First-principles data

Experiment gives unstrained Cd2CuInSe4 (alloy, F-43m) a band gap of 1.05 eV. Cd2CuInSe4 (Cm) (+1% isotropic strain within the (010) plane) was studied in r²SCAN+rVV10, where its calculated VBM–CBM gap equals 0.0 eV.
Experimentally, Cu2InGaTe4 (alloy, I-42d) has a band gap of 1.27 eV (film, optical absorption). Cu2InGaTe4 (I-42m) (+1% biaxial strain in the (001) plane) was studied in HSE06, where its calculated VBM–CBM gap equals 0.8 eV.
In6P3SbAs2 (Cm) was studied in HSE06, where its calculated VBM–CBM gap equals 0.4 eV.
Within LDA, Bi2O6SnSr (R3) is found to have a calculated VBM–CBM gap of 2.8 eV.
Ga2SrTbZn2 (P-3m1) was studied in HSE06, where its calculated VBM–CBM gap equals 0.0 eV.
Within PBEsol, ScAlB2N4 (Pm) is found to have a calculated VBM–CBM gap of 2.1 eV.
Measurements on unstrained ZnS (zinc blende, F-43m) find a band gap of 3.68 eV (direct, bulk). zincblende zinc monosulfide (F-43m) (-1% isotropic strain within the (110) plane) was studied in DD-PBE0, where its calculated VBM–CBM gap equals 3.4 eV.
Measurements on unstrained GeO2 (rutile, P42/mnm) find a band gap of 4.68 eV. Within r2SCAN, cristobalite-type germanium(IV) oxide (P4_12_12) (ε = +2.25% along [100], all other strain components zero) is found to have a calculated VBM–CBM gap of 4.2 eV.
Within OFR2, WIrTiAl (F-43m) is found to have a calculated VBM–CBM gap of 0.0 eV.
Within HSE03, At2BaCaH2O2 (Cm) is found to have a calculated VBM–CBM gap of 3.4 eV.
In2LaO6Sc (R-3) (same cell size and shape as LaAlIn2O6) was studied in GW (G0W0 from r²SCAN), where its calculated VBM–CBM gap equals 4.9 eV.
Within HSE06, TiTaAlC (P-3m1) is found to have a calculated VBM–CBM gap of 0.0 eV.
LuNi2Si2 (I4/mmm) was studied in r2SCAN, where its calculated VBM–CBM gap equals 0.0 eV.
AgAu3NiSn (R3m) was studied in PBEsol, where its calculated VBM–CBM gap equals 0.0 eV.
MnCo2AgN (P4/mmm) was studied in r²SCAN+rVV10, where its calculated VBM–CBM gap equals 0.0 eV.
α-titanium(III) bromide was studied in LDA, where its calculated VBM–CBM gap equals 0.0 eV.
RuRhZnSn (F-43m) was studied in HSE06, where its calculated VBM–CBM gap equals 0.0 eV.
Measurements on unstrained BaSi2 (orthorhombic BaSi2 type, Pnma) find a band gap of 1.3 eV (300 K, indirect). BaSi2 (barium silicide) (P6/mmm) (-3% (11-20) biaxial strain, out-of-plane dimension fixed) was studied in M06-SX, where its calculated VBM–CBM gap equals 0.0 eV.
Within evGW@r²SCAN, In6TeS5 (Cm) is found to have a calculated VBM–CBM gap of 1.9 eV.
Within DD-r²SCANH, CdIn2PbCl6 (R3) is found to have a calculated VBM–CBM gap of 4.6 eV.
Within MS-PBEl, Au2Cd2MgY (P-3m1) (+1.5% isotropic strain within the (0001) plane) is found to have a calculated VBM–CBM gap of 0.0 eV.
Within HSE06, B2CrV (Amm2) (under an applied pressure of 2.5 GPa) is found to have a calculated VBM–CBM gap of 0.0 eV.
ZrCoZnIn (F-43m) was studied in HSE06, where its calculated VBM–CBM gap equals 0.2 eV.
AlN2Sc (Pmm2) was studied in HISS, where its calculated VBM–CBM gap equals 2.6 eV.
Cl6NaRb2Sc (Fm-3m) (same cell size and shape as Rb2NaAlCl6) was studied in evGW0@r²SCAN, where its calculated VBM–CBM gap equals 8.1 eV.
BaCa4Te5 (I4/mmm) (same cell size and shape as Ca4PbTe5) was studied in optB88-vdW, where its calculated VBM–CBM gap equals 1.2 eV.
Within LDA (VWN), CuPtY2 (Amm2) is found to have a calculated VBM–CBM gap of 0.0 eV.
Experimentally, Mg0.5Zn0.5O (alloy) has a band gap of 4.5 eV (film). MgO2Zn (R3m) (-1.5% isotropic strain within the (0001) plane) was studied in TASK, where its calculated VBM–CBM gap equals 3.0 eV.
Within HSEsol, AlReSn (P4/nmm) is found to have a calculated VBM–CBM gap of 0.6 eV.
Within r²SCAN+D3(BJ), AlGePS (P3m1) is found to have a calculated VBM–CBM gap of 1.1 eV.
CdMg2O4Zn (R-3m) (uniaxially strained by +1% along [0001]) was studied in HSE06, where its calculated VBM–CBM gap equals 3.4 eV.
As measured, unstrained SrSe (NaCl type, Fm-3m) has an optical gap of 3.73 eV (300 K, absorption edge). Within r²SCAN+D3(BJ), rocksalt strontium monoselenide (Fm-3m) (-3.6% (001) biaxial strain, out-of-plane dimension fixed) is found to have a calculated VBM–CBM gap of 2.4 eV.